First-principles data

crystal & symmetry & system & functional & result & observed \\
\hline
ordered In$_{0.5}$Ga$_{0.5}$P & P3m1 & - & GGA-PBEsol & stiffness matrix element C33 158.9 GPa; stiffness matrix element C44 32.53 GPa; Poisson's ratio (Voigt–Reuss–Hill average) 0.271; empirically predicted hardness H$_V$ 5.947 GPa; longitudinal acoustic velocity (polycrystalline average) 5.274 km s⁻¹; polycrystalline transverse sound velocity 2.955 km s⁻¹ & - \\
PbMgO$_2$ & P4mm & - & PBE+D3(BJ) & stiffness matrix element C33 18.21 GPa; stiffness matrix element C44 3.90 GPa; Poisson's ratio (Voigt–Reuss–Hill average) 0.298 & - \\
wurtzite AlSb & - & fixed GaSb cell & r²SCAN & stiffness matrix element C33 127.8 GPa; stiffness matrix element C44 25.34 GPa; Poisson's ratio (Voigt–Reuss–Hill average) 0.281; longitudinal acoustic velocity (polycrystalline average) 4.942 km s⁻¹; polycrystalline transverse sound velocity 2.728 km s⁻¹; Debye temperature (elastic) 295.2 K & unstrained AlSb (F-43m): Poisson's ratio = 0.26 (polycrystal, 298 K), longitudinal speed of sound = 4.91 km/s, transverse speed of sound = 2.84 km/s, Debye temperature = 292 K (referred to 0 K) \\
wurtzite CdS & P63mc & - & GGA-PBEsol & stiffness matrix element C33 95.26 GPa; stiffness matrix element C44 14.92 GPa; Poisson's ratio (Voigt–Reuss–Hill average) 0.374; longitudinal acoustic velocity (polycrystalline average) 4.200 km s⁻¹; polycrystalline transverse sound velocity 1.886 km s⁻¹; Debye temperature (elastic) 217.1 K & C33 = 93.8 GPa (hexagonal, class 6mm), C44 = 14.89 GPa (quoted from Bolef et al.), Poisson's ratio = 0.38 (hexagonal, polycrystal, 293 K), longitudinal speed of sound = 4.5 km/s (single crystal, 300 K, piezoelectrically active mode), transverse speed of sound = 1800 m/s (hexagonal, class 6mm, piezoelectrically stiffened shear mode v4D), Debye temperature = 220 K (wurtzite) \\
ordered Ga$_{0.5}$Al$_{0.5}$N & P3m1 & - & LDA & stiffness matrix element C33 401.4 GPa; stiffness matrix element C44 101.8 GPa; Poisson's ratio (Voigt–Reuss–Hill average) 0.255; empirically predicted hardness H$_V$ 17.86 GPa; longitudinal acoustic velocity (polycrystalline average) 8.620 km s⁻¹; polycrystalline transverse sound velocity 4.944 km s⁻¹ & - \\
t-HfO$_2$ & - & - & r²SCAN & stiffness matrix element C33 334.6 GPa; stiffness matrix element C44 23.17 GPa; Poisson's ratio (Voigt–Reuss–Hill average) 0.346 & HfO2 (phase not stated): Poisson's ratio = 0.25 (bulk value) \\
Ga2SeS & P-3m1 & - & PBE+D3(BJ) & stiffness matrix element C33 38.20 GPa; stiffness matrix element C44 9.52 GPa; Poisson's ratio (Voigt–Reuss–Hill average) 0.244 & - \\
Sn$_2$HfO$_6$ & I4/mmm & - & GGA-PBEsol & stiffness matrix element C33 531.9 GPa; stiffness matrix element C44 20.11 GPa & - \\
CdPbPF & P4/nmm & - & optB88-vdW & stiffness matrix element C33 68.06 GPa; stiffness matrix element C44 14.36 GPa; Poisson's ratio (Voigt–Reuss–Hill average) 0.345 & - \\
HfWSe$_4$ & P$\bar{6}$m2 & - & optB88-vdW & stiffness matrix element C33 44.92 GPa; stiffness matrix element C44 7.84 GPa; Poisson's ratio (Voigt–Reuss–Hill average) 0.284 & - \\
CrB$_2$ & P6$_3$/mmc & fixed WB$_2$ cell & GGA-PBEsol & stiffness matrix element C33 333.9 GPa; stiffness matrix element C44 132.8 GPa; Poisson's ratio (Voigt–Reuss–Hill average) 0.088; longitudinal acoustic velocity (polycrystalline average) 8.777 km s⁻¹; polycrystalline transverse sound velocity 5.899 km s⁻¹; Debye temperature (elastic) 920.2 K & unstrained CrB2 (P6/mmm): Poisson's ratio = 0.207 (300 K, Hill average of measured elastic constants), Debye temperature = 690 K (calorimetric, corrected for antiferromagnetic magnon contribution, low-temperature heat capacity) \\
GePbC2 & P-6m2 & - & LDA & stiffness matrix element C33 29.07 GPa; stiffness matrix element C44 14.58 GPa; Poisson's ratio (Voigt–Reuss–Hill average) 0.279 & - \\
hcp Ag & - & - & GGA-PBEsol & stiffness matrix element C33 195.4 GPa; stiffness matrix element C44 31.15 GPa; Poisson's ratio (Voigt–Reuss–Hill average) 0.362; longitudinal acoustic velocity (polycrystalline average) 3.909 km s⁻¹; polycrystalline transverse sound velocity 1.817 km s⁻¹; Debye temperature (elastic) 238.4 K & Ag (Fm-3m): longitudinal speed of sound = 3.83 km/s, transverse speed of sound = 1.6 km/s (0.99 fine); Ag (fcc, Fm-3m): Poisson's ratio = 0.37, Debye temperature = 225 K (bulk value) \\
SiGe & P-3m1 & - & GGA-PBE & stiffness matrix element C33 170.7 GPa; stiffness matrix element C44 47.04 GPa; Poisson's ratio (Voigt–Reuss–Hill average) 0.198; empirically predicted hardness H$_V$ 8.409 GPa; longitudinal acoustic velocity (polycrystalline average) 6.249 km s⁻¹; polycrystalline transverse sound velocity 3.835 km s⁻¹ & - \\
SiC & R$\bar{3}$m & - & optB88-vdW & stiffness matrix element C33 481.4 GPa; stiffness matrix element C44 127.6 GPa & - \\
TiWSSe$_3$ & P3m1 & - & GFN1-xTB (tight binding) & stiffness matrix element C33 79.18 GPa; stiffness matrix element C44 1.93 GPa & - \\
PtCdH$_6$ & R$\bar{3}$ & - & GGA-PBE & stiffness matrix element C33 75.58 GPa; stiffness matrix element C44 12.58 GPa; Poisson's ratio (Voigt–Reuss–Hill average) 0.277; longitudinal acoustic velocity (polycrystalline average) 2.644 km s⁻¹; polycrystalline transverse sound velocity 1.468 km s⁻¹; Debye temperature (elastic) 229.2 K & - \\
BaBrI & P3m1 & - & rev-vdW-DF2 & stiffness matrix element C33 10.54 GPa; stiffness matrix element C44 5.49 GPa & - \\
Pb2SSe & R-3m & - & LDA & stiffness matrix element C33 89.99 GPa; stiffness matrix element C44 55.37 GPa; Poisson's ratio (Voigt–Reuss–Hill average) 0.259; longitudinal acoustic velocity (polycrystalline average) 3.595 km s⁻¹; polycrystalline transverse sound velocity 2.050 km s⁻¹; Debye temperature (elastic) 229.7 K & - \\
Ta$_2$HfC$_3$ & I4/mmm & - & GGA-PBEsol & stiffness matrix element C33 709.7 GPa; stiffness matrix element C44 189.4 GPa & - \\
hexagonal CdTe & P6$_3$mc & - & LDA & stiffness matrix element C33 78.52 GPa; stiffness matrix element C44 12.25 GPa; Poisson's ratio (Voigt–Reuss–Hill average) 0.355; longitudinal acoustic velocity (polycrystalline average) 3.307 km s⁻¹; polycrystalline transverse sound velocity 1.567 km s⁻¹; Debye temperature (elastic) 163.5 K & CdTe (F-43m): Poisson's ratio = 0.4, Debye temperature = 160 K (calorimetric, limit T to 0 K); CdTe (zincblende, F-43m): longitudinal speed of sound = 3.35 km/s, transverse speed of sound = 1.7 km/s (300 K) \\
HfSSe & P3m1 & - & PBE+D3(BJ) & stiffness matrix element C33 44.58 GPa; stiffness matrix element C44 12.90 GPa & - \\
AlIn$_2$As$_3$ & P3m1 & - & GGA-PBEsol & stiffness matrix element C33 115.4 GPa; stiffness matrix element C44 26.41 GPa; Poisson's ratio (Voigt–Reuss–Hill average) 0.287; empirically predicted hardness H$_V$ 4.554 GPa; longitudinal acoustic velocity (polycrystalline average) 4.470 km s⁻¹; polycrystalline transverse sound velocity 2.442 km s⁻¹ & - \\
YPd2Si2 & I4/mmm & - & GGA-PBEsol & stiffness matrix element C33 235.4 GPa; stiffness matrix element C44 72.28 GPa; Poisson's ratio (Voigt–Reuss–Hill average) 0.321; longitudinal acoustic velocity (polycrystalline average) 5.583 km s⁻¹; polycrystalline transverse sound velocity 2.865 km s⁻¹; Debye temperature (elastic) 374.3 K & - \\